First-principles data

We ran DFT (PBEsol) on rhombohedral Cu15Mg6Li15Sb4 in R-3m and found that its formation energy is -0.31 eV per atom.
When AlSbO4 in P2/c is calculated with HSE06 hybrid DFT, the theoretical least direct gap is 4.32 eV, the density is 5.92 g/cm³ and the energy above competing phases is 13 meV/atom.
When Y3ScO6 in Ia-3 is calculated with r²SCAN, of the electrons alone, at long wavelengths, the refractive index is 1.971 and the birefringence is 0.000.
When tetragonal Cu12Ba5K5Te20 in P4mm is calculated with r2SCAN meta-GGA, the formation energy is -0.77 eV per atom.
We ran a thermal average over PBEsol's bands (fitted to HSE06's) on trigonal Zn5MgO6 in P31m (carriers: electrons) and found that its electrons' conductivity mass on HSE06's bands is 0.287 mₑ.
We ran r2SCAN meta-GGA on Sr4GeS5 in P21/m and found that its formation energy is -2.02 eV per atom.
We ran r2SCAN meta-GGA on hexagonal AuYO2 in P63/mmc and found that its formation energy is -2.44 eV per atom.
We ran HSE06 hybrid DFT on monoclinic LiTe2Cl3 in C2/m and found that its theoretical band gap is 1.30 eV.
When tetragonal Pb2LaBa2Li in P-4m2 is calculated with DFT (PBE), the theoretical band gap is 0.00 eV.
When LiAlS2 in I-42d is calculated with r2SCAN meta-GGA, the electronic permittivity is 4.00, the lowest optical vibration at Γ is 139 cm⁻¹, the highest vibration at Γ, with the longitudinal shift is 523 cm⁻¹ and the mean frequency of the polar vibrations is 360 cm⁻¹.
When trigonal GeSiP2 in P3m1 is calculated with an independent-particle absorption spectrum (r²SCAN+rVV10, shifted to HSE06's gap), the birefringence at 589 nm is 0.150, the refractive index at 589 nm is 3.46 and the theoretical height of the onset of absorption above the band gap is 1.67 eV.
When tetragonal ThCaB4C4 in P4/m (wavelength: 532, thickness: 10) is calculated with PBEsol, for the best-conducting or the mean polarisation, the energy of the lowest plasmon for the best-conducting or the mean polarisation is 17.55 eV.
We ran r²SCANh on LaTiNbO6 in Pna21 and found that its theoretical band gap is 4.24 eV.
We ran r²SCAN, from the Fermi surface on tetragonal PdFeH2 in P-4m2 and found that its mean plasma frequency is 2.82 eV.
Experimentally, PbRb2O3 (Cmc21) has a volume of 20.34 Å³/atom (diffraction). When orthorhombic PbRb2O3 in Cmc21 is calculated with HSE06 hybrid DFT, the volume is 20.5 Å³ per atom.
We ran r²SCAN+rVV10 on orthorhombic BaH2SI2 in Pnma and found that its density is 4.22 g/cm³, its energy above competing phases is -9 meV/atom and its cohesive energy is 3.29 eV/atom.